Calculated properties

- RaMgPH (space group P3m1): SCAN+rVV10 harmonic average of the effective mass of holes over crystal directions 0.827 m_0
- Cu2AgRu3 (space group P3m1): DFT-PBEsol DOS within ~0.2 eV of EF 1.048 states/eV per atom
- Fe2SrO4 (space group Imma): vdW-DF-cx (remark: doubtful: it includes the strain energy of another functional's geometry) formation energy from the elements -1.8 eV/atom
- AuLaOS (space group Cmme): DFT-r2SCAN formation energy from the elements -2.3 eV/atom
- NiCs2F4 (space group I4/mmm): r2SCAN+rVV10 V/N 18 A^3/atom
- C6H11F6N2P (space group P21/c): r2SCAN+D3(BJ) (remark: doubtful: two programs disagree under rVV10) cell length b 8.654 angstrom; vs experiment: a = 8.757, b = 9.343, c = 13.701 Å (single crystal, 295 K, single-crystal X-ray diffraction, on the paper's own axes)
- triiron tetrasulfide (space group R-3m), in the unit cell of Bi3S4: rVV10 DOS within ~0.2 eV of EF 0.822 states/eV per atom, spin polarisation of the electronic states near the Fermi level -41.65 %, elastic constant C11 33.17 GPa, elastic constant C12 40.73 GPa, elastic constant C13 -2.36 GPa, elastic constant C33 -0.99 GPa
- Eu2H3Cl (space group P-3m1), ε_biax = +1.6% in the (0001) plane: DFT-PBEsol magnetic moment 2.3 μB/atom
- C4H12CuN2O4 (space group P21/c), at 0.5 GPa: r2SCAN+D3(BJ) V/N 8 A^3/atom; vs experiment: C4H12CuN2O4 (P21/c) at ambient pressure: volume = 8.71 Å³/atom (295 K, diffraction)
- In3La (space group Pm-3m): DFT-r2SCAN V/N 27 A^3/atom
- Al2Cu2PtRu (space group Fmm2): PET-OMat-S (machine-learned potential) (remark: without LO-TO splitting) top zone-centre optical mode 372 cm^-1
- Zr3HfSe6Te2 (space group P3m1), at 3 GPa: rev-vdW-DF2 V/N 24 A^3/atom